DFT results

## zinc-blende gallium(III) antimonide in No. 216
WC results
average volume per atom: 28.5 A^3/atom

## CsCl-type AlRu
RPBE results
average volume per atom: 13.8 A^3/atom
observed: volume 13.39 Å³/atom (diffraction)

## SnPbGe₂S₄ in No. 6
rVV10 results
average volume per atom: 24.2 A^3/atom

## In₃Ga₅Te₂Se₂S₄ in No. 156
PBE+D3(BJ) results
average volume per atom: 25.9 A^3/atom

## Hf2VC3 in Immm
PBEsol results
average volume per atom: 11.2 A^3/atom

## WGeSi in No. 107
PBE results
average volume per atom: 14.5 A^3/atom

## Ti₂MoAl in No. 225
MACE-MPA-0 (machine-learned potential) results
average volume per atom: 15.5 A^3/atom

## Na₂LiTe₃ in No. 63
PET-MAD-S 1.6 (machine-learned potential) results
average volume per atom: 29.7 A^3/atom